Formula & Space group & System & Method & Remark & Result & measured \\
\hline
corundum-type O$_{3}$V$_{2}$ & R-3c & - & r2SCANh & - & lattice parameter a 5.007 Å; c-axis length 13.860 Å & a = 4.942, c = 14.016 Å (diffraction) \\
BaNaO$_{9}$P$_{3}$ & P2$_{1}$2$_{1}$2$_{1}$ & geometry: r2SCAN & G0W0 and the Bethe-Salpeter equation, for the lowest exciton, which may be dark or indirect & - & computed optical gap 8.03 eV & - \\
vacancy-ordered double perovskite Br$_{6}$Rb$_{2}$Sn & Fm-3m & lattice parameters and atomic positions from r2SCAN+rVV10 & DD-RSH-CAM with spin-orbit coupling & - & computed band gap 3.58 eV & - \\
CsCl-type BrTl & Pm-3m & - & revTPSS & - & lattice parameter a 3.960 Å & a = 3.97 Å (cubic) \\
B$_{3}$Ca$_{4}$LaO$_{10}$ & Cm & - & rVV10 & - & elastic constant C$_{33}$ 154 GPa; elastic constant C$_{44}$ 31.5 GPa; elastic constant C$_{66}$ 46.6 GPa & - \\
chalcopyrite CuGaS2 & I-42d & - & AM05 & without LO-TO splitting & ω$_{max}$(Γ) 353 cm-1 & highest zone-centre phonon = 372 cm⁻¹ (chalcopyrite, Raman spectroscopy) \\
galena (PbS) & - & - & BLYP & negative for an imaginary frequency, so the structure is unstable in this method & zone-center TO phonon frequency -49.6 cm-1 & zone-centre TO phonon = 8.2 meV (far-infrared reflection) \\
Nb$_{4}$O$_{15}$Sr$_{5}$ & P-3c1 & - & PBE0 & - & formation energy per atom -3.06 eV/atom & - \\
Cs2ZnGe3S8 & P21/c & - & optB88-vdW & it relaxed far from the starting structure & lattice parameter a 7.303 Å; lattice constant b 17.127 Å; c-axis length 15.004 Å; crystallographic angle β 124.88 degrees & - \\
rock-salt CaTe & - & lattice parameters and atomic positions from r2SCAN+rVV10 & B3LYP & - & computed minimum direct band gap 3.99 eV & - \\
tetragonal MoO$_{4}$Sr & - & - & HSE06 & - & formation energy per atom -2.58 eV/atom & formation enthalpy = -370 kcal/mol (298 K) \\
Zr5Ge3 & P63/mcm & - & RPBE & - & magnetization M 0.00 μ_B/atom & - \\